BiMg2SbN4 [I-4m2, #119] was studied in PET-OMat-S (machine-learned potential), where its formation energy per atom equals 0.06 eV per atom.
Within PBE, Cu6SbAsS8 [Pm, #6] (biaxially strained by -1.2% in the (100) plane) is found to have an a of 6.299 angstrom, a b lattice parameter of 7.466 angstrom, a cell length c of 6.470 angstrom, a mass per unit volume of 4.553 g/cm³, an average nearest-neighbor distance ⟨d_NN⟩ of 2.295 angstrom and a shortest bond length from Cu to its first coordination sphere of 2.275 angstrom.
KCuH3 [I4/mcm] (+2.4% uniaxial strain along [110], other dimensions held) was studied in PET-OMat-S+D3(BJ) (machine-learned potential) (remark: doubtful: the cells may differ in a second way, such as a distortion that only some of them made, so their differences needn't come from the stated change; without LO-TO splitting), where its maximum zone-center phonon frequency (no LO-TO splitting) equals 1536 1/cm.
Within PBE+D4, AgGaOSe [Pmm2] (at 2 GPa) is found to have an average DOS within approximately ±0.2 eV of the Fermi level of 0.347 states/eV per atom and an average Fermi velocity of 6.025 10⁵ m/s.
Within PBE+D3(BJ), MoNbS2Se2 [P3m1, #156] (biaxially strained by -3.6% in the (0001) plane) is found to have an a of 3.168 angstrom, a cell length c of 12.47 angstrom, a mass per unit volume of 6.293 g/cm³, an average nearest-neighbor distance ⟨d_NN⟩ of 2.452 angstrom, a shortest bond length from Se to its first coordination sphere of 2.519 angstrom and a distance from Se to its farthest first-shell neighbor of 2.567 angstrom.
Zn4HgSe4Te [Imm2, #44] (biaxially strained by +2.4% in the (001) plane) was studied in Stillinger-Weber (force field), where its cell volume per atom equals 25.5 Å³/atom.
Within PBEsol, TiSO5 [Pnma, #62] (biaxially strained by -0.8% in the (001) plane) (remark: doubtful) is found to have an electron effective mass m* of 1.03 m0.
MgCr2O4 [Fd-3m] (-2.4% uniaxial strain along [111]) was studied in PET-OMat-S (machine-learned potential) (remark: not the ground state), where its cell volume per atom equals 10.8 Å³/atom. As measured, unstrained MgCr2O4 (Fd-3m) has a volume of 10.32 Å³/atom (293 K, diffraction).
Cd3HgSTe3 [Imm2] was studied in LDA, where its mass per unit volume equals 6.511 g/cm³, its average nearest-neighbor distance ⟨d_NN⟩ equals 2.621 angstrom, its a equals 8.815 angstrom, its b lattice parameter equals 8.840 angstrom and its cell length c equals 12.47 angstrom.
Within PBE, Sn2ZnTe3 [P-3m1] is found to have a cell volume per atom of 29.6 Å³/atom.
AlGaIn2S5O [Cm, #8] was studied in PBEsol, where its a equals 15.30 angstrom, its b lattice parameter equals 3.564 angstrom, its cell length c equals 7.172 angstrom, its mass per unit volume equals 4.414 g/cm³, its average nearest-neighbor distance ⟨d_NN⟩ equals 2.267 angstrom and its conventional unit cell angle β equals 104.8 degrees.
Al2GaInO6 [R3, #146] (uniaxial strain ε = -3% along [11-20]) was studied in optB88-vdW, where its orientationally averaged effective hole mass (harmonic average) equals 2.690 m0.
Within PBEsol, Al8Cu2Ni5Ir [Cmmm, #65] (biaxially strained by -1% in the (001) plane) is found to have a cell volume per atom of 12.1 Å³/atom.
TiTaN2 [P-6m2] (at 2 GPa) was studied in PBE, where its average DOS within approximately ±0.2 eV of the Fermi level equals 0.436 states/eV per atom and its average Fermi velocity equals 3.866 10⁵ m/s.
A 2D slab of Bi3SbTe6 was studied in PBEsol, where its conduction band minimum below the vacuum level equals 4.41 eV.
VTaO4 [P-4m2] was studied in PBE (remark: doubtful: the gap is so narrow that the bands may be inverted), where its orientationally averaged effective hole mass (harmonic average) equals 2.268 m0.
Within PET-OMat-S (machine-learned potential), ScGa2B3N6 [P3m1, #156] is found to have a formation energy per atom of -0.55 eV per atom.
GaIn3Se3S [P3m1, #156] (under biaxial strain of -4.5% in the (0001) plane, other dimensions fixed) was studied in PBE+D3(BJ) (remark: without LO-TO splitting), where its maximum zone-center phonon frequency (no LO-TO splitting) equals 303 1/cm.
K2PtCl6-type HfRb2Cl6 was studied in PET-OMat-S (machine-learned potential), where its formation energy per atom equals -2.18 eV per atom.
FeMn [P4/nmm, #129] was studied in MEAM (force field), where its cell volume per atom equals 12.0 Å³/atom.
HgSnSeTe [Pmm2, #25] (uniaxial strain ε = +3% along [010]) was studied in PBE+D3(BJ), where its average DOS within approximately ±0.2 eV of the Fermi level equals 0.253 states/eV per atom, its average Fermi velocity equals 7.253 10⁵ m/s, its energy relative to the unstrained structure equals 6.012 meV per atom and its stress along the uniaxial loading direction (positive for tension) equals 2.336 GPa.
B1 CdTe was studied in vdW-DF-cx, where its cell volume per atom equals 27.6 Å³/atom. Experimentally, CdTe (F-43m) has a volume of 34.01 Å³/atom (diffraction).
ZrCl4 [P2/c, #13] was studied in PBE+D3(BJ), where its static dielectric constant ε_0 equals 6.1.
Within PBE+D3(BJ), BiSbTe3 [R3m] is found to have a cell volume per atom of 32.5 Å³/atom.
NbTaCu6Te8 [P-42m, #111] was studied in PBEsol, where its calculated band-gap energy equals 0.94 eV.
Within PET-OMat-S (machine-learned potential), Cr2MnO4 [I4_1md, #109] (biaxially strained by +1.5% in the (100) plane) (remark: doubtful) is found to have an energy relative to the unstrained structure of 4.707 meV per atom and a mean in-plane normal stress in the tension-positive convention of 4.300 GPa.
Within PET-OMat-S (machine-learned potential), Al2Ga3InP6 [P-4m2, #115] (biaxially strained by -1% in the (110) plane) is found to have an energy relative to the unstrained structure of 1.623 meV per atom and a mean in-plane normal stress in the tension-positive convention of -1.222 GPa.
Within PBE, AlBAs2 [Cm, #8] is found to have a cell volume per atom of 18.4 Å³/atom.
Within LDA, wurtzite CdS [P6_3mc, #186] (under biaxial strain of -2.4% in the (0001) plane, other dimensions fixed) is found to have a calculated band-gap energy of 0.98 eV. When unstrained CdS (wurtzite, P63mc) is measured, the band gap is 2.42 eV (at Γ).
Within PBE, Cs2NaLaF6 [Fm-3m] is found to have a cell volume per atom of 20.9 Å³/atom.
Within HSE06, Ti2AlCuO6 [R3, #146] (biaxially strained by -1.5% in the (0001) plane) is found to have a calculated band-gap energy of 2.21 eV.
V2ZnP4O14 [P-1, #2] was studied in PBE, where its cell volume per atom equals 12.0 Å³/atom.